Computed values

When monoclinic Cu2Al2SeS3 [#5] is calculated with r²SCAN, the calculated smallest direct gap is 2.019 eV.
When Mg3ZrIr4 [P4/mmm] is calculated with HSE06, the calculated band gap is 0.0 eV.
When trigonal AgAuIn2 intermetallic [#164] is calculated with OFR2, the density of states within about 0.2 eV of the Fermi level is 0.411 states/eV per atom and the mean Fermi velocity is 10.29 10⁵ m/s.
We ran PBEsol on chalcopyrite silver thiogallate (biaxial ε∥ = -1.5%, (001) plane) (remark: doubtful) and found that its static dielectric constant is 10. When unstrained AgGaS2 (I-42d) is measured, the static permittivity is 8.41 (average over crystal directions).